[rev-vdW-DF2] ordered GaSe₀.₇₅S₀.₂₅ [P6₃mc]: harmonic average of the effective mass of holes over crystal directions = 0.245 mₑ
[r²SCAN+D3(BJ)] AsOF [P2₁]: enthalpy of formation = -1.72 eV/atom
[GFN1-xTB (tight binding)] SC16 GaAs [Pa-3], +1% uniaxial strain along [110]: volume = 22.2 Å³/atom [experiment: unstrained GaAs (F-43m): volume = 22.59 Å³/atom (diffraction)]
[BEEF-vdW] ZnSc₂Zr [P4/mmm]: density of electronic states g(E) within roughly 0.2 eV on either side of the Fermi level = 1.102 states/eV per atom, ⟨vF⟩ = 2.211 10⁵ m/s
[PET-OMat-S (machine-learned potential)] TiP-type HfAs: volume = 20.0 Å³/atom
[r2SCAN] Ti₄CoHg₃ [P4/mmm]: computed bandgap energy = 0.00 eV
[LDA] BaBi₂O₄ [R3̄m]: computed minimum direct band gap = 2.618 eV
[r2SCAN] CoGaAl₂ [Cmcm], (010) plane strained biaxially by -3%, remaining dimensions unchanged: density of electronic states g(E) within roughly 0.2 eV on either side of the Fermi level = 0.316 states/eV per atom, strain-induced change in total energy = 22.00 meV/atom, half-trace of the in-plane stress tensor (compression negative) = -9.245 GPa
[LDA] B₆NP₅ [Pmm2] (remark: doubtful: it includes the strain energy of another functional's geometry): enthalpy of formation = -0.43 eV/atom
[PBEsol] ZnSb₂SeSCl₂ [Cm], same cell size and shape as HgSb₂SeSCl₂: median optical excitation energy = 2.927 eV
[LDA] NbCo₂Si [Fm3̄m]: volume = 11.9 Å³/atom
[HSE06] B2 RuAl [Pm-3m], +1.5% shear strain between [001] and [110]: computed bandgap energy = 0.00 eV [experiment: unstrained RuAl (Pm-3m): band gap = 0 eV (metallic, no gap)]